First-principles data

DFT-r2SCAN run on rhombohedral Al8 C3 N4 [R3m], neutral vacant nitrogen site, under nitrogen-rich conditions finished: formation energy = 4.77 eV
DFT-r2SCAN run on hexagonal B4 Co11 Th3 [P6/mmm] finished: theoretical density = 10.48 g cm⁻³, E_coh per atom = 5.53 eV per atom
the study of a defect (r2SCAN+rVV10, against HSE06's band edges) run on orthorhombic Cs2 Te1 [Pnma], antimony on the tellurium site finished: E_f(defect) at E_F = (E_V + E_C)/2 for the most favorable chemical potentials = 0.64 eV
DFT-r2SCAN run on cubic As4 Sc3 Zr1 [Pm-3m] finished: volume per atom = 20.4 A^3/atom
the study of a defect (r2SCAN+rVV10, along one configuration coordinate) run on orthorhombic H2 S3 Si2 [Pnma], phosphorus on the sulfur site finished: width of the acceptor-related luminescence band at room temperature = 0.48 eV, total Huang-Rhys (HR) factor of the defect centre = 11.8
DFT (LDA) run on TiCuSi [P4/nmm] finished: bulk modulus B_0 = 172 GPa
r2SCAN+rVV10 run on orthorhombic Au1 In2 Pd1 Rh1 [Pmc2₁], (112) slab finished: surface energy γ = 1.32 J/m^2
DFT-r2SCAN run on hexagonal Ni5 Pr1 [P6/mmm] (remark: 4f moments left out) finished: total magnetic moment per atom = 0.31 μB per atom
a learned potential, in random cells that it relaxed and DFT didn't run on tetragonal Al20 Li2 Mg1 [I4/mmm], pair: Al Li finished: ordering energy ΔE_ord from a machine-learned interatomic potential, in cells optimised with that potential and not with DFT = -5 meV per atom
DFT-r2SCAN run on monoclinic Ag1 Ca1 I1 O6 Sr1 [Pc], (010) slab finished: surface energy γ = 0.83 J/m^2
DFT-r2SCAN run on cubic Hf5 N12 Ta3 [I2₁3] finished: shear modulus = 113 GPa, E-modulus = 295 GPa
DFT-r2SCAN run on rhombohedral Cd7 S8 Se8 Zn1 [R3] finished: volume per atom = 22.5 A^3/atom
DFT-r2SCAN run on LiCa2Si3 [Fmmm] finished: bulk modulus B_0 = 52 GPa
r2SCAN+U run on orthorhombic Ni7 O27 Sr14 [Immm] finished: shear modulus = 62 GPa, E-modulus = 158 GPa
DFT-r2SCAN run on GdAl34BN36 [P3m1] finished: theoretical density = 3.48 g cm⁻³, energy above the convex hull of competing phases = 73 meV per atom, E_coh per atom = 5.79 eV per atom
DFT-HSE06 run on rhombohedral F12 Ta2 Zn1 [R-3] finished: computed band-gap energy = 8.40 eV
r2SCAN+D4 run on tetragonal O5 V2 [P4/n] finished: total magnetic moment per atom = 0.00 μB per atom
DFT-r2SCAN run on Sr16Bi7PdSc7HfO48 [P-1], (-111) surface (remark: may be polar) finished: surface energy γ = 1.29 J/m^2
DFT-r2SCAN run on orthorhombic SrRuO₃, species: O2 finished: decomposition energy per O₂ released = 3.97 eV per molecule, mass of O₂ liberated in step 1 per unit mass of starting material = 3.4 %
r2SCAN+rVV10 run on MgSnO2(OH)2 [Pm] finished: volume per atom = 9.9 A^3/atom
DFT-r2SCAN run on Hf2ZrCN2 [P63/mmc] finished: ΔE_f = -1.69 eV per atom
DFT-PBEsol run on Ir3Ge7 [Im-3m] finished: ΔE_f = -0.32 eV per atom
DFT-HSE06 run on Cu2GeO3 [P63/mmc] finished: computed minimum direct band gap = 2.98 eV, computed band gap in the presence of spin-orbit coupling = 2.88 eV, theoretical density = 2.92 g cm⁻³, energy above the convex hull of competing phases = 69 meV per atom
DFT-r2SCAN run on ZnBe3O4 [I-42m] finished: ΔE_f = -2.56 eV per atom
DFT-r2SCAN run on Zn5O4F2 [Pnnm] finished: ΔE_f = -1.88 eV per atom
r2SCAN+U run on orthorhombic Cu2 O5 Y2 [Pnma] finished: volume per atom = 13.8 A^3/atom; vs measured: volume 13.77 Å³/atom (diffraction)
DFT-r2SCAN run on tetragonal C3 Mn6 Sb2 [P4₂/m] finished: theoretical density = 6.84 g cm⁻³, energy above the convex hull of competing phases = 90 meV per atom, E_coh per atom = 4.34 eV per atom, density of states at the Fermi level = 0.26 per eV per atom
r2SCAN+rVV10 run on orthorhombic As6 Ca5 Sn2 [Pbam] finished: shear modulus = 21 GPa, E-modulus = 54 GPa
r2SCAN+rVV10 run on orthorhombic Rh3 Sr3 Zn1 [Cmcm] finished: crystal elongation from the Wulff construction = 1.04, equilibrium crystal shape (ECS) flatness = 1.23, Wulff area fraction of the main facet family = 19 %, Wulff-averaged surface energy = 1.03 J/m^2, ΔE_f (5 nm particle) = -0.133 eV per atom, particle sphericity from the Wulff construction = 0.95
r2SCAN+rVV10 run on cubic K3 Li1 Si4 [P2₁3] finished: volume per atom = 29.0 A^3/atom
r2SCAN+rVV10 run on cubic Ge1 Pt1 Zn1 [F-43m], (110) slab finished: surface energy γ = 1.29 J/m^2
DFT-r2SCAN run on Sr2Ge [P-62m], (10-10) surface finished: surface energy γ = 0.53 J/m^2